orthorhombic HoAu3 (Pmmn) by rev-vdW-DF2 => E_form -0.77 eV atom⁻¹
D024 TiPd3 by PBE0 => E_form -0.76 eV atom⁻¹ [experiment: formation enthalpy -260 kJ/mol]
Cs5P5Se12 (P-4) by vdW-DF-cx => E_form -0.63 eV atom⁻¹
mullite-type Bi2Ga4O9 by revPBE+D3 => E_form -1.62 eV atom⁻¹
Tl3AsS4 (Pnma) by PBE+D3 (remark: D3 may have made this false) => E_form -0.32 eV atom⁻¹
MgBr2 (P-3m1) by vdW-DF2 => E_form -1.60 eV atom⁻¹ [experiment: formation enthalpy -524.3 kJ/mol, or -1.811 eV/atom (hexagonal, 298 K)]
B11 TiAg (P4/nmm) by rVV10 => E_form -0.06 eV atom⁻¹ [experiment: formation enthalpy -0.01658 eV/atom (powder, direct synthesis calorimetry)]
klockmannite CuSe (P63/mmc) by GGA-PBE => E_form -0.12 eV atom⁻¹ [experiment: formation enthalpy -39.5 kJ/mol (α, 298.15 K, direct synthesis calorimetry)]
D024 HfPd3 by r2SCAN+rVV10 => E_form -0.89 eV atom⁻¹ [experiment: formation enthalpy -354 kJ/mol]
monoclinic Na2CdSnS4 (C2) by BLYP => E_form -0.88 eV atom⁻¹
Fe3C-type Pd3Si by PBE0 => E_form -0.77 eV atom⁻¹ [experiment: formation enthalpy -253 kJ/mol (298 K)]
alpha-anhydrous beryllium sulfate by SCAN => E_form -2.02 eV atom⁻¹ [experiment: formation enthalpy -1205.2 kJ/mol (alpha)]